Computed values

Li2BeSnSe4 in I-4 | r²SCAN (remark: doubtful) | electron band mass 0.37 mₑ
AgSe in I4/m, uniaxial strain ∥ [001]: -1.2% | TASK | density of states within about 0.2 eV of the Fermi energy 0.310 states/eV per atom
NaNbO3 in Pm-3m, P = 4 GPa | GGA-PBEsol (remark: doubtful) | electron band mass 0.38 mₑ
FeMn2S4 in C2/m | r²SCAN (remark: doubtful: the cell isn't fully relaxed) | formation enthalpy -0.73 eV per atom
Hf2Fe2In in P4/mbm | MACE-MPA-0 (machine-learned potential) | bulk modulus K 111 GPa
C9H5N in P-1, P = 4 GPa | PET-MAD-S 1.6+D3(BJ) (machine-learned potential) | mean atomic volume 8.9 Å³/atom; vs experiment: C9H5N (P-1) at ambient pressure: volume 11.57 Å³/atom (173 K, diffraction)
Sr2V2O7 in C2/m | HSE | calculated band gap 4.98 eV; vs experiment: Sr2V2O7 (P-1): band gap 2.97 eV (powder, UV-visible absorption edge)
NbPd3Ge2 in P6_3/mmc | r²SCAN | density ρ 9.951 g/cm3 | average nearest-neighbor distance 2.594 Å | unit cell dimension a 4.273 Å | unit-cell parameter c 11.76 Å | mean distance between the Pd site and its first-shell neighbors 2.815 Å
CoCrF6 in R-3 | SCAN | net magnetic moment μ 0.12 μB per atom
ordered In0.5Al0.5Te in R-3m | optB88-vdW | density of states within about 0.2 eV of the Fermi energy 0.146 states/eV per atom | modulus of rigidity (Hill average) 18.40 GPa | aggregate Young's modulus Y (VRH) 47.33 GPa | elastic modulus C11 70.12 GPa | elastic modulus C12 28.97 GPa | elastic modulus C13 25.38 GPa
CsCdInP2 in C2/m | WC (remark: doubtful: it includes the strain energy of another functional's geometry) | formation enthalpy -0.32 eV per atom
FeCo2B in Pnma, -1.2% biaxial strain in the (010) plane | PET-OMat-S (machine-learned potential) | strain energy per atom 2.556 meV per atom | average in-plane stress (tensile positive) -3.606 GPa
Y4Co2InGa3 in Cm, +3% uniaxial strain along [010] | r²SCAN | density of states within about 0.2 eV of the Fermi energy 0.870 states/eV per atom
FeCo10Ni in Pmm2 | PBEsol+DMFT | max. long-lived d moment (PM state) 1.467 Bohr magnetons | largest instantaneous d-shell moment m_inst 2.248 Bohr magnetons | quasiparticle mass enhancement 2.097
Hf2TaVS8 in P3m1, on the lattice of Hf2TaZrS8 | r2SCAN+rVV10 (remark: doubtful) | net magnetic moment μ 0.05 μB per atom
Cd3Zn2STe4 in Cm, at 3 GPa | r²SCAN | electron band mass 0.12 mₑ
Sc2GeTe4 in Fd-3m | SevenNet-0 (machine-learned potential) | mean atomic volume 32.8 Å³/atom
InBi in P-6m2, [0001] axis strained by +2%, remaining dimensions unchanged | DFT-LDA | calculated band gap 0.00 eV
MoBr3 in Pm-3m | AM05 (remark: not the ground state; doubtful) | net magnetic moment μ 0.00 μB per atom
YNiIn in C2/m | LAK | density of states within about 0.2 eV of the Fermi energy 0.586 states/eV per atom
Ge3SiC2 in P1, at 5 GPa | PET-OMAD-S (machine-learned potential) | mean atomic volume 14.1 Å³/atom
BaZnPb2 in I4/mmm | SOGGA11 | density of states within about 0.2 eV of the Fermi energy 0.491 states/eV per atom
SrZrN2 in I-42d, P = 6 GPa | LAK | harmonic mean of the directional hole effective masses 1.047 mₑ
Hg2Be3Se3Te2 in Cm | HSE | calculated band gap 1.30 eV